First-principles data

* chalcopyrite copper aluminum selenide in I-42d: r²SCAN+rVV10 calculated minimum direct energy gap 1.52 eV [experimental value: band gap = 2.67 eV (chalcopyrite, 298 K)]
* Rb(H2SeO3)(HSeO3) in P212121: revPBE calculated minimum direct energy gap 4.23 eV [experimental value: optical gap = 4.84 eV (single crystal, 293 K, optical absorption edge)]
* LuN in Fm-3m, on the r2SCAN structure: B3LYP calculated minimum direct energy gap 2.01 eV [experimental value: smallest direct gap = 1.6 eV (optical interband edge)]
* dithallium tritelluride in Cc, after r2SCAN+rVV10 structural relaxation: QSGW calculated minimum direct energy gap 1.25 eV [experimental value: Tl2Te3 (C2/c): band gap = 0.68 eV]
* defect chalcopyrite cadmium indium telluride in I-4: r²SCAN+rVV10, corrected for spin-orbit coupling calculated minimum direct energy gap 1.07 eV [experimental value: smallest direct gap = 1.25 eV (293 K, unpolarized, optical absorption)]
* fluorite thorium(IV) oxide, r2SCAN-optimized structure: HISS calculated minimum direct energy gap 6.99 eV [experimental value: band gap = 5.4 eV (fluorite (cubic), single crystal, spectroscopic ellipsometry)]
* cobalt(II) niobate in Pbcn: HSE06+D3 (remark: D3 may have made this false) calculated minimum direct energy gap 3.74 eV
* hafnium germanate in I41/a: r²SCANh calculated minimum direct energy gap 6.18 eV
* Dy4GaSbS9 in Aea2, r2SCAN-optimized structure: LC-ωPBE (remark: 4f levels left out) calculated minimum direct energy gap 7.97 eV [experimental value: band gap = 2.58 eV (orthorhombic)]
* BiVO2(SeO3)2 in P21/c: revPBE+D3 calculated minimum direct energy gap 2.54 eV
* elemental silicon, r2SCAN-optimized structure: LC-ωPBE calculated minimum direct energy gap 7.75 eV [experimental value: smallest direct gap = 3.4 eV (298 K, at Γ)]
* MgBr2 in P-3m1: HSE06 calculated minimum direct energy gap 5.77 eV [experimental value: band gap = 8.2 eV]
* Na2In2GeSe6 in Cc: HSE06 calculated minimum direct energy gap 2.49 eV [experimental value: band gap = 2.47 eV (powder, UV-vis-NIR diffuse reflectance)]
* zinc diarsenide in P21/c, r2SCAN-optimized structure: HISS calculated minimum direct energy gap 1.17 eV [experimental value: band gap = 1.05 eV (a direct gap, at an unstated temperature, from exciton absorption spectra)]
* holmium manganite in P63cm: r²SCANh (remark: 4f levels left out) calculated minimum direct energy gap 2.10 eV [experimental value: optical gap = 1.35 eV (powder, absorption edge)]
* NaSb in P21/c: HSEsol calculated minimum direct energy gap 1.11 eV [experimental value: band gap = 0.8 eV (monoclinic, approximate)]
* Pb4V2O4(Se2O5)(SeO3)4 in Fdd2, r2SCAN-optimized structure: r²SCANh calculated minimum direct energy gap 3.33 eV
* K2NiF4-type Ba2ZrS4, after r2SCAN+rVV10 structural relaxation: r²SCAN0 calculated minimum direct energy gap 2.42 eV
* sodium trifluoromanganate in Pnma: r²SCANh calculated minimum direct energy gap 4.49 eV
* antifluorite Na2Se in Fm-3m, on the r2SCAN+rVV10 structure: r²SCAN0 calculated minimum direct energy gap 4.02 eV
* RbY(TeO3)2 in Pnma: r²SCANh calculated minimum direct energy gap 4.23 eV
* sodium tetrahydridoborate in P42/nmc: r²SCAN+D3 calculated minimum direct energy gap 6.86 eV
* CaMg2Bi2 in P-3m1, on the r2SCAN+rVV10 structure: PBE0 calculated minimum direct energy gap 1.63 eV
* PrCOB in Cm: PBE0 (remark: 4f levels left out) calculated minimum direct energy gap 6.78 eV
* Ga2SnGeS6 in Fdd2: HSE06+D3 (remark: D3 may have made this false; it relaxed far from the starting structure) calculated minimum direct energy gap 2.43 eV
* YAlO3 in Pnma: r²SCANh calculated minimum direct energy gap 7.19 eV
* CsCl-type thallium monoiodide in Pm-3m: MS2 calculated minimum direct energy gap 2.18 eV [experimental value: TlI (Cmcm): band gap = 2.79 eV]
* orthorhombic calcium metastannate: r²SCANh calculated minimum direct energy gap 4.29 eV
* tetragonal bismuth(III) oxybromide in P4/nmm: r²SCAN0 calculated minimum direct energy gap 4.44 eV [experimental value: smallest direct gap = 3.0 eV (293 K, optical absorption)]
* magnesium monosulfide in F-43m, r2SCAN-optimized structure: r²SCAN0 calculated minimum direct energy gap 5.60 eV
* PdSe in P42/mbc, on the r2SCAN structure: B3LYP calculated minimum direct energy gap 1.28 eV
* Tl2BiP2S7 in C2/c, after r2SCAN+rVV10 structural relaxation: PBEsol-1/2 calculated minimum direct energy gap 2.94 eV